Crystal; Space group; System; experiment; Functional; Result
CdSb2Sn; R3m; under biaxial strain of -4.5% in the (0001) plane; -; GGA-PBEsol; "lattice constant a 4.414 Å; lattice constant c 23.22 Å; density 6.033 g/cm³; mean distance to the nearest neighbour 2.746 Å; shortest distance from Sb to its first shell of neighbours 2.688 Å; longest distance from Sb to its first shell of neighbours 2.851 Å"
AlCoCuTi; P4mm; -; -; GGA-PBEsol; "lattice constant a 2.806 Å; lattice constant c 6.431 Å; density 6.471 g/cm³; mean distance to the nearest neighbour 2.495 Å"
Fe2OSe; Cmmm; under biaxial strain of -1% in the (001) plane; -; GGA-PBEsol; "lattice constant a 5.369 Å; lattice constant b 5.385 Å; lattice constant c 3.636 Å; density 6.529 g/cm³; mean distance to the nearest neighbour 2.083 Å; shortest distance from Fe to its first shell of neighbours 1.901 Å"
GeN8Si5; Cc; -0.8% [100] uniaxial strain; -; r²SCAN; "lattice constant a 7.743 Å; lattice constant b 13.59 Å; lattice constant c 5.684 Å; density 3.609 g/cm³; mean distance to the nearest neighbour 1.733 Å; shortest distance from N to its first shell of neighbours 1.716 Å"
Na2O; Pnma; +1% [100] uniaxial strain; unstrained Na2O (Fm-3m): density = 2.395 g/cm³; GGA-PBE; "lattice constant a 6.188 Å; lattice constant b 3.748 Å; lattice constant c 7.124 Å; density 2.492 g/cm³; mean distance to the nearest neighbour 2.372 Å; shortest distance from Na to its first shell of neighbours 2.364 Å"
B2 MnRh; -; -; a = 3.051 Å (CsCl type (B2), X-ray diffraction); GGA-PBEsol; "lattice constant a 2.988 Å; density 9.829 g/cm³; mean distance to the nearest neighbour 2.587 Å; shortest distance from Rh to its first shell of neighbours 2.587 Å; longest distance from Rh to its first shell of neighbours 2.587 Å"
Mo2Nb; P-3m1; -; -; GGA-PBE; "lattice constant a 4.515 Å; lattice constant c 2.791 Å; density 9.598 g/cm³; mean distance to the nearest neighbour 2.763 Å"
MnSe2Zn; C2/m; under biaxial strain of -1% in the (001) plane; unstrained Zn0.5Mn0.5Se (alloy, wurtzite, P63mc): density = 4.7869 g/cm³ (X-ray density, X-ray diffraction); GGA-PBEsol; "lattice constant a 6.494 Å; lattice constant b 3.725 Å; lattice constant c 6.096 Å; density 6.267 g/cm³; mean distance to the nearest neighbour 2.638 Å; shortest distance from Zn to its first shell of neighbours 2.635 Å"
Zr4CAs4; I4/mmm; at 2 GPa; -; GGA-PBEsol; "lattice constant a 4.617 Å; lattice constant c 21.27 Å; density 4.957 g/cm³; mean distance to the nearest neighbour 2.485 Å; shortest distance from As to its first shell of neighbours 2.570 Å; longest distance from As to its first shell of neighbours 2.812 Å"
BaHf2O6Sr; P4/mmm; under biaxial strain of -0.8% in the (110) plane; -; GGA-PBEsol; "lattice constant a 5.823 Å; lattice constant c 4.091 Å; density 8.117 g/cm³; mean distance to the nearest neighbour 2.201 Å; shortest distance from O to its first shell of neighbours 2.045 Å; longest distance from O to its first shell of neighbours 2.080 Å"
Mn5Nb5Si6; P31m; -; -; GGA-PBE; "lattice constant a 7.237 Å; lattice constant c 5.063 Å; density 6.563 g/cm³; mean distance to the nearest neighbour 2.476 Å"
CuLaS2; P2_1/c; -; a = 6.619, b = 7.31, c = 6.926 Å (diffraction, on the paper's own axes), density = 5.29 g/cm³ (monoclinic, single crystal, directly measured density); GGA-PBEsol; "lattice constant a 6.493 Å; lattice constant b 7.226 Å; lattice constant c 6.820 Å; density 5.587 g/cm³; mean distance to the nearest neighbour 2.442 Å; β of the conventional cell 97.89 °"
WSiC2; Pm; +0.5% uniaxial strain along [010]; -; GGA-PBE; "lattice constant a 5.685 Å; lattice constant b 3.162 Å; lattice constant c 13.16 Å; density 8.286 g/cm³; mean distance to the nearest neighbour 1.917 Å; shortest distance from Si to its first shell of neighbours 1.843 Å"
C2GeSi; P-6m2; under biaxial strain of +0.75% in the (0001) plane; -; PBE+D3(BJ); "lattice constant a 3.185 Å; lattice constant c 6.689 Å; density 3.525 g/cm³; mean distance to the nearest neighbour 1.839 Å; shortest distance from Ge to its first shell of neighbours 1.839 Å; longest distance from Ge to its first shell of neighbours 1.839 Å"
N4Nb3Ta; P-6m2; +1.5% [0001] uniaxial strain; -; GGA-PBEsol; "lattice constant a 5.847 Å; lattice constant c 2.902 Å; density 9.965 g/cm³; mean distance to the nearest neighbour 2.217 Å; shortest distance from N to its first shell of neighbours 2.212 Å; longest distance from N to its first shell of neighbours 2.235 Å"
L10 FePt; P4/mmm; -; "a = 2.724, c = 3.72 Å (X-ray diffraction); FePt (tetraferroplatinum, tetragonal, P4/mmm): density = 15.16 g/cm³"; GGA-PBEsol; "lattice constant a 3.173 Å; lattice constant c 2.696 Å; density 15.35 g/cm³; mean distance to the nearest neighbour 2.617 Å; shortest distance from Fe to its first shell of neighbours 2.617 Å; longest distance from Fe to its first shell of neighbours 2.696 Å"